{"compound": "Cu5MnLa", "space_group": "Pnma, orthorhombic", "method": "DFT (PBE)", "cell volume per atom [Å³/atom]": 15.8}
{"compound": "β-Sn", "space_group": "I41/amd", "method": "PET-OMat-S (machine-learned potential)", "cell volume per atom [Å³/atom]": 28.5, "experiment": "volume 27.05 Å³/atom (diffraction)"}
{"compound": "LaIr2Si2", "space_group": "P4/nmm", "method": "DFT (PBEsol)", "cell volume per atom [Å³/atom]": 17.3, "experiment": "LaIr2Si2 (I4/mmm): volume 17.18 Å³/atom (diffraction)"}
{"compound": "Ti2CN", "space_group": "Pmm2, orthorhombic", "system": "+0.8% axial strain in the [010] direction", "method": "DFT (r2SCAN)", "cell volume per atom [Å³/atom]": 10.3}
{"compound": "GeSi2O6", "space_group": "C2, monoclinic", "system": "under biaxial strain of +1.2% in the (001) plane", "method": "rigid-ion Morse (force field)", "cell volume per atom [Å³/atom]": 14.1}
{"compound": "ZrAl2BaO6", "space_group": "P4/mmm, tetragonal", "method": "DFT (PBE)", "cell volume per atom [Å³/atom]": 10.8}
{"compound": "ZnO (zinc oxide)", "space_group": "P6_3mc, hexagonal", "method": "DFT (PBE)", "cell volume per atom [Å³/atom]": 12.4}
{"compound": "Ba2LaAg3O6", "space_group": "P4/mmm", "system": "+4.5% biaxial strain in the (110) plane", "method": "DFT (PBEsol)", "cell volume per atom [Å³/atom]": 18.2}
{"compound": "LiBiO3", "space_group": "P21/c", "method": "DFT (PBEsol)", "cell volume per atom [Å³/atom]": 13.6}
{"compound": "TiSnPb2O6", "space_group": "P4mm, tetragonal", "method": "DFT (PBE)", "cell volume per atom [Å³/atom]": 14.7}
{"compound": "ordered Cd0.5Zn0.5Cl2", "space_group": "C2/m, monoclinic", "method": "PBE+D3(BJ)", "cell volume per atom [Å³/atom]": 23.1}
{"compound": "VNbTiSi6", "space_group": "P2, monoclinic", "method": "DFT (PBE)", "cell volume per atom [Å³/atom]": 13.9}